Simulation summary

Q: What does DFT (r2SCAN) give for the (110) ZrPtGe surface (F-43m, no. 216) (10.8 Å film)?
A: The theoretical bandgap energy is 0.23 eV.

Task: estimate the GLLB-SC result for a sheet of Sn2S3Se (C2/m) (2 layers).
Answer: theoretical bandgap energy 1.79 eV

Q: What does DFT (PBE) give for the (010) monoclinic LiYO<sub>2</sub> surface (9.1 Å film)?
A: The theoretical bandgap energy is 3.04 eV.

Q: What does hybrid DFT (HSE06) give for the (100) surface of anatase TiO2 (I41/amd) (5.7 Å film)?
A: The theoretical bandgap energy is 3.71 eV.
Experimentally, bulk TiO2 (anatase, I41/amd) has a band gap of 3.2 eV (bulk value).

Q: What does HSE06@PBE give for a (110)-oriented film of LiI (about 11 Å thick, with H for the outermost I)?
A: The theoretical bandgap energy is 3.49 eV.

Q: What does HSE06@PBE give for ferroelectric LiNbO3 (R3c)?
A: The theoretical bandgap energy is 5.46 eV.
Measurements on it find an optical gap of 3.81 eV (optical absorption).

Task: estimate the HSEsol result for a sheet of W2S3Se (P21/m) (2 layers).
Answer: theoretical bandgap energy 1.90 eV

Task: estimate the DFT (PBE) result for SrMgInAg (I4/mmm).
Answer: theoretical bandgap energy 0.00 eV

Q: What does DFT (PBEsol) give for the (110) Nb<sub>2</sub>CN surface (P4/mmm, no. 123) (6.6 Å film)?
A: The theoretical bandgap energy is 0.00 eV.

Q: What does DFT (r2SCAN) give for the (001) Ca<sub>2</sub>InN surface (Cmcm, no. 63) (7.5 Å film)?
A: The theoretical bandgap energy is 0.00 eV.
In the lab, bulk Ca2InN (Cmcm) shows a band gap of 0 eV (a metal, no gap).

Task: estimate the DFT (r2SCAN) result for the (001) orthorhombic CrB surface (5.8 Å film).
Answer: theoretical bandgap energy 0.00 eV
In experiments on bulk CrB (orthorhombic, Bf type, Cmcm), the band gap is 0 eV (metallic, no gap).

Task: estimate the LAK result for the (11-20) CaMgTe<sub>2</sub> surface (P3m1, no. 156) (9.5 Å film).
Answer: theoretical bandgap energy 3.05 eV

Q: What does DFT (PBE) give for ordered Al<sub>0.75</sub>In<sub>0.25</sub>P<sub>0.5</sub>As<sub>0.5</sub> (Fmm2, no. 42)?
A: The theoretical bandgap energy is 1.32 eV.

Q: What does DFT (PBE) give for K2ZnCdO3 (P21)?
A: The theoretical bandgap energy is 1.06 eV.

Task: estimate the DFT (r2SCAN) result for the (11-20) surface of Mg2Sn2As3 (R3m) (8.1 Å film).
Answer: theoretical bandgap energy 0.58 eV

Task: estimate the hybrid DFT (HSE06) result for chalcopyrite CuInS2 (I-42d).
Answer: theoretical bandgap energy 1.22 eV
In the lab, CuInS2 (I-42d) shows a band gap of 1.5 eV (tetragonal, direct).

Task: estimate the PBE+D3(BJ) result for an isolated sheet of ordered InSe<sub>0.5</sub>S<sub>0.5</sub> (P2<sub>1</sub>/m, no. 11) (1 layer).
Answer: theoretical bandgap energy 1.91 eV

Q: What does DFT (LDA) give for the (110) CoPd<sub>2</sub>Ni surface (Pmmm, no. 47) (4.3 Å film)?
A: The theoretical bandgap energy is 0.00 eV.

Q: What does r2SCANh give for zircon-type LuVO<sub>4</sub>?
A: The theoretical bandgap energy is 4.18 eV.
Experimentally, it has a band gap of 3.76 eV (optical absorption).

Q: What does AM05 give for ordered Sn<sub>0.5</sub>Si<sub>0.5</sub>C (R3m, no. 160)?
A: The theoretical bandgap energy is 0.91 eV.

Q: What does LDA+U give for ordered Mg<sub>0.5</sub>Zn<sub>0.5</sub>F<sub>2</sub> (Cmmm, no. 65)?
A: The theoretical bandgap energy is 5.17 eV.

Task: estimate the hybrid DFT (HSE06) result for CuCl (P4<sub>2</sub>/ncm, no. 138).
Answer: theoretical bandgap energy 3.69 eV
When CuCl (γ, cubic) is measured, the band gap is 3.4 eV (direct, at low temperature).

Task: estimate the PBE+D3(BJ) result for NbS2 (R-3m).
Answer: theoretical bandgap energy 0.00 eV
Experiment gives NbS2 (2H, P63/mmc) a band gap of 0 eV (a metal, no gap).

Q: What does PBE0@PBE give for ordered Sn<sub>0.75</sub>Ge<sub>0.25</sub>O (P2<sub>1</sub>, no. 4)?
A: The theoretical bandgap energy is 2.88 eV.

Task: estimate the HSE06@PBE result for SiSeS (Ima2, no. 46).
Answer: theoretical bandgap energy 2.98 eV

Task: estimate the HSE06@PBE result for the (110) BeZnO<sub>2</sub> surface (I-42d, no. 122) (6.1 Å film).
Answer: theoretical bandgap energy 4.38 eV

Q: What does HSE06@PBE give for an isolated sheet of BN (P-6m2, no. 187) (4 layers)?
A: The theoretical bandgap energy is 5.68 eV.
As measured, BN (P-6m2) has an optical gap of 5.83 eV (film, 1 layer, UV-vis absorption).

Task: estimate the hybrid DFT (HSE06) result for a sheet of WMoSTe3 (C2/m) (1 layer).
Answer: theoretical bandgap energy 1.54 eV

Task: estimate the DFT (r2SCAN) result for the (100) surface of TaAs2 (C2/m) (16.2 Å film).
Answer: theoretical bandgap energy 0.00 eV

Task: estimate the DFT (r2SCAN) result for Al3In5Ga2As4Sb6 (Pm) (remark: doubtful: the gap is so narrow that the bands may be crossed or inverted).
Answer: theoretical bandgap energy 0.13 eV

Q: What does DFT (r2SCAN) give for the (001) rock-salt PbS surface (11.8 Å film)?
A: The theoretical bandgap energy is 1.76 eV.
Measurements on bulk PbS (cubic, Fm-3m) find a band gap of 0.41 eV (298 K).

Task: estimate the PW91 result for FeO (Fm-3m).
Answer: theoretical bandgap energy 0.00 eV